First-principles data

Crystal & Symmetry & measured & Method & Result \\
\hline
manganese(II) oxide & Pa-3, cubic & MnO (rocksalt with rhombohedral distortion below the Neel temperature, Fm-3m): ordered moment = 4.892 μB (for Mn) & DFT (r2SCAN) & highest magnetic moment on any atom 3.80 Bohr magnetons; μ_0M 0.00 T; energy of the lowest non-ferromagnetic order relative to the ferromagnetic state -312 meV per magnetic atom \\
PbPtCa & Pnma, orthorhombic & - & DFT (r2SCAN) & crystallographic density D_x 10.38 g/cm3; energy relative to the most stable decomposition products -38 meV per atom; cohesive energy 4.33 eV per atom; electronic density of states at the Fermi level N(E_F) 0.49 per eV per atom \\
Zn2Au2Rh & I4/mmm, tetragonal & - & DFT (r2SCAN) & compression modulus 158 GPa \\
silver aluminum sulfide & Pmc21, orthorhombic & - & hybrid DFT (HSE06) & net magnetic moment μ 0.00 μB/atom \\
niobium dioxide & P21/c, monoclinic & - & DFT-PBE & net magnetic moment μ 0.00 μB/atom \\
CuMn2O4 & Imma & CuMn2O4 (Fd-3m): density = 5.01 g/cm³ & DFT (r2SCAN) & crystallographic density D_x 5.45 g/cm3; electronic density of states at the Fermi level N(E_F) 0.03 per eV per atom \\
V2LiO4 & Cm, monoclinic & - & r²SCAN+U & net magnetic moment μ 0.43 μB/atom \\
osmium digermanide & Fm-3m, cubic & OsGe2 (monoclinic, C2/m): density = 11.1 g/cm³ (pycnometric) & DFT-PBE & crystallographic density D_x 10.47 g/cm3; energy relative to the most stable decomposition products 279 meV per atom; cohesive energy 5.08 eV per atom; electronic density of states at the Fermi level N(E_F) 0.84 per eV per atom \\